First-principles data

Task: estimate the PET-OMat-S (machine-learned potential) result for half-Heusler TiPtGe.
Answer: cell volume per atom 18 Å³/atom

Q: What does DFT (PBEsol) give for TiNbN2 [P-6m2, hexagonal] (remark: without LO-TO splitting)?
A: The highest-frequency Γ mode without LO–TO splitting is 634 1/cm.

Q: What does DFT (PBEsol) give for ordered W0.5Mo0.5Ge2 [P4/mmm, tetragonal]?
A: The E_f is -0.1 eV atom⁻¹.

Task: estimate the SevenNet-l3i5 (machine-learned potential) result for CdZn2O3 [I4/mmm, tetragonal].
Answer: cell volume per atom 12 Å³/atom

Task: estimate the DFT (PBEsol) result for A15 Ta3Sn.
Answer: mass per unit volume 15.07 g cm⁻³, average nearest-neighbour interatomic distance 2.709 angstrom, cell parameter a 5.263 angstrom and mean distance between the tin site and the 12 closest atoms 2.942 angstrom
Experimentally, Ta3Sn (Pm-3n) has a = 5.277 Å (A15).

Task: estimate the WC result for ordered Ti0.5Hf0.5C [P4/mmm, tetragonal].
Answer: calculated energy gap 0.0 eV

Q: What does DFT (PBEsol) give for AuCuIn [F-43m, cubic] (in the unit cell of AuAgIn)?
A: The mean ρ0 × λ over crystal directions is 9.216 10⁻¹⁶ Ω m².

Task: estimate the PET-OMat-S (machine-learned potential) result for Y2C [R-3m] (+3% uniaxial strain along [0001]).
Answer: lowest zone-center optical phonon frequency (negative if imaginary) 130.9 1/cm

Task: estimate the DFT (PBEsol) result for NaAlSi [P4/nmm, tetragonal] (biaxially strained by -2% in the (001) plane).
Answer: cell volume per atom 20 Å³/atom
In experiments on unstrained NaAlSi (P4/nmm), the volume is 21.03 Å³/atom (diffraction).

Task: estimate the DFT (LDA) result for NiCuAl2 [P4/mmm, tetragonal].
Answer: DOS within ~0.2 eV of EF 0.214 states/eV per atom and mean magnitude of the group velocity on the Fermi surface 9.540 10⁵ m/s

Q: What does DFT (r2SCAN) give for MgZn2O3 [P3m1] (+1.5% uniaxial strain along [0001])?
A: The calculated energy gap is 1.7 eV.
In the lab, MgZn2O3 (alloy, P63mc) shows a band gap of 3.99 eV (film, optical transmission).

Q: What does r2SCAN+D3(BJ)-ATM give for SrGe2 [P6/mmm]?
A: The cell volume per atom is 25 Å³/atom.
As measured, SrGe2 (P-3m1) has a volume of 25.11 Å³/atom (diffraction).

Task: estimate the DFT (PBEsol) result for TaMoN2 [P-6m2, hexagonal].
Answer: cell volume per atom 10 Å³/atom

Q: What does DFT (PBEsol) give for hexagonal lanthana [P-3m1, trigonal] (2.5 GPa)?
A: The calculated smallest direct gap is 3.863 eV.
As measured, La2O3 (C-form, Ia-3) has an optical gap of 5.6 eV (film, onset of strong absorption, UV absorption edge).

Task: estimate the DFT (PBEsol) result for NaNCO [R3m, rhombohedral] (biaxially strained by +2.4% in the (0001) plane).
Answer: calculated energy gap 4.4 eV

Task: estimate the PET-OMAD-S (machine-learned potential) result for MgBNi3 [Pm-3m].
Answer: GH 61.93 GPa, aggregate Young's modulus Y (VRH) 164.1 GPa, elastic constant C11 331.6 GPa, elastic constant C12 68.23 GPa, elastic constant C44 35.36 GPa and polycrystalline Poisson's ratio ν (Hill average) 0.325

Task: estimate the PET-OMAD-S (machine-learned potential) result for LiPd [P-6m2].
Answer: GH 40.73 GPa, aggregate Young's modulus Y (VRH) 106.5 GPa, elastic constant C11 192.0 GPa, elastic constant C12 90.41 GPa, elastic constant C13 35.12 GPa and elastic constant C33 145.7 GPa

Q: What does DFT (r2SCAN) give for HfSiC2 [P3m1] (-2.4% uniaxial strain along [1-100])?
A: The average electron effective mass is 0.35 mₑ.

Task: estimate the PBEsol+SOC result for hcp Y [P63/mmc] (-0.75% biaxial strain in the (11-20) plane).
Answer: DOS within ~0.2 eV of EF 1.922 states/eV per atom and mean magnitude of the group velocity on the Fermi surface 2.628 10⁵ m/s

Task: estimate the DFT (PBEsol) result for rock-salt sodium bromide.
Answer: cell parameter a 5.916 angstrom, mass per unit volume 3.301 g cm⁻³, average nearest-neighbour interatomic distance 2.958 angstrom, min. Na–1NN distance 2.958 angstrom and longest center-to-vertex distance in the Na coordination polyhedron 2.958 angstrom
Experimentally, NaBr (Fm-3m) has a = 5.96 Å (cubic, single crystal) and a density of 3.21 g/cm³ (cubic, 293 K).

Task: estimate the PBE+D3 result for ordered In0.25Ga0.5Al0.25As [P-4m2, tetragonal] (remark: doubtful: the gap is so narrow that the bands may be inverted).
Answer: directionally averaged hole effective mass (harmonic mean) 0.056 mₑ

Q: What does DFT (PBEsol) give for O3-NaScO2 [R-3m, rhombohedral] (4 GPa)?
A: The cell parameter a is 3.115 angstrom, the lattice constant c is 15.92 angstrom, the mass per unit volume is 3.722 g cm⁻³, the average nearest-neighbour interatomic distance is 2.174 angstrom, the min. Na–1NN distance is 2.378 angstrom and the longest center-to-vertex distance in the Na coordination polyhedron is 2.378 angstrom.
In experiments on NaScO2 (R-3m) at ambient pressure, a = 3.166, c = 16.27 Å (diffraction).

Task: estimate the DFT (r2SCAN) result for Mo3Al5 [P4/mmm, tetragonal] (remark: without LO-TO splitting).
Answer: highest-frequency Γ mode without LO–TO splitting 375 1/cm

Task: estimate the DFT (PBE) result for rock-salt AgBr [Fm-3m].
Answer: cell volume per atom 25 Å³/atom
Experimentally, it has a volume of 24.04 Å³/atom (diffraction).

Task: estimate the PET-OMAD-S (machine-learned potential) result for gallium fluoride [R-3c, rhombohedral] (remark: without LO-TO splitting).
Answer: highest-frequency Γ mode without LO–TO splitting 636 1/cm

Q: What does DFT (PBEsol) give for ordered Ta0.5Nb0.5Ru [P4/mmm, tetragonal] (remark: without LO-TO splitting)?
A: The highest-frequency Γ mode without LO–TO splitting is 205 1/cm.

Q: What does PBE+D3(BJ) give for gallium phosphide?
A: The cell volume per atom is 20 Å³/atom.
In experiments on GaP (F-43m), the volume is 20.24 Å³/atom (diffraction).

Task: estimate the MACE-MPA-0 (machine-learned potential) result for TiNbCN [P4/mmm, tetragonal] (remark: without LO-TO splitting).
Answer: highest-frequency Γ mode without LO–TO splitting 531 1/cm

Q: What does DFT (LDA) give for NiCu2Al3 [P4/mmm, tetragonal]?
A: The E_f is -0.4 eV atom⁻¹.

Q: What does DFT (PBEsol) give for gamma-TiAl [P4/mmm] (+3% biaxial strain in the (001) plane) (remark: without LO-TO splitting)?
A: The highest-frequency Γ mode without LO–TO splitting is 308 1/cm.

Q: What does DFT (PBEsol) give for rock-salt titanium carbide [Fm-3m, cubic] (biaxially strained by -1.6% in the (001) plane)?
A: The basal-plane resistivity due to electron-phonon scattering at 300 K is 10.68 μΩ cm, the phonon-limited resistivity along the c axis at 300 K is 12.09 μΩ cm, the EPC constant λ is 0.191 and the electron mean free path (EMFP) at 300 K is 24.45 nm.
Measurements on unstrained TiC (Fm-3m) find a resistivity of 52 μΩ cm and a resistivity of 70 μΩ cm (ceramic, 293 K).

Q: What does DFT (PBEsol) give for TaWN2 [Imm2, orthorhombic]?
A: The DOS within ~0.2 eV of EF is 0.336 states/eV per atom, the mean magnitude of the group velocity on the Fermi surface is 5.634 10⁵ m/s, the direction-averaged Drude plasma frequency is 5.365 eV and the mean ρ0 × λ over crystal directions is 10.25 10⁻¹⁶ Ω m².